Calculated properties

Crystal	Space group	Case	Theory	Theoretical minimum direct band gap [eV]	observed
smithsonite (ZnCO$_3$)	-	+0.8% biaxial strain in the (0001) plane	PBE0@PBE	7.719	-
cadmium zinc telluride Cd$_2$Zn$_3$Te$_5$	R3m, no. 160	-	HSE03	1.546	Cd0.4Zn0.6Te (alloy, zinc blende, F-43m): optical gap = 1.7 eV (film, direct; thermally evaporated, annealed at 400 C in Ar, UV-VIS-NIR spectroscopy)
Ga$_5$PAs$_4$	R3m, no. 160	+1.5% biaxial strain in the (0001) plane, other dimensions held	PBEsol	0.396	GaP0.2As0.8 (alloy, F-43m): band gap = 1.67 eV (polycrystal, 1e+17 carriers per cm³, 300 K, direct, electroreflectance)
Sn$_4$Ge$_2$SeTe$_5$	P3m1, no. 156	-	HSE06	0.628	-
Sn$_3$S$_2$Se$_4$	R3, no. 146	at 1.5 GPa	GLLB-SC	1.376	-
Zn$_2$SSe	P$\bar{4}$m2, no. 115	-	HSE06	2.626	-
Li2NbBiO6	R-3	+3% uniaxial strain along [0001]	PBE	1.718	-
luzonite AlGa$_3$As$_4$	-	+1.2% biaxial strain in the (001) plane	WC	0.565	Ga0.75Al0.25As (alloy, F-43m): band gap = 1.81 eV (film, 300 K, direct, reflectivity)
lead magnesium tungsten oxide Pb$_2$MgWO$_6$	Fm$\bar{3}$m, no. 225	-	WC	2.587	-
lutetium tantalum oxide LuTaO$_4$	P$\bar{4}$m2, no. 115	-	LAK	3.447	-
niobium oxide Nb$_2$O$_5$	Pmmn, no. 59	-	PBE0	5.240	Nb2O5 (orthorhombic, Pbam): band gap = 3.5 eV
HfSiO4	P-6m2	-	GW (G₀W₀@PBE)	7.066	-
aluminum nitride AlN	F$\bar{4}$3m, no. 216	-1% biaxial strain in the (111) plane	GW (G₀W₀@PBE)	5.680	AlN (F-43m): smallest direct gap = 5.93 eV (film, spectroscopic ellipsometry)
copper gallium tungsten oxide CuGaW$_2$O$_8$	C2/c, no. 15	-2% biaxial strain in the (100) plane	PBE0	2.589	-
hafnium zirconium selenide HfZrSe$_4$	-	atomically thin sheet	LDA	0.310	-
matlockite-type SrFBr	-	-	PBE	5.009	-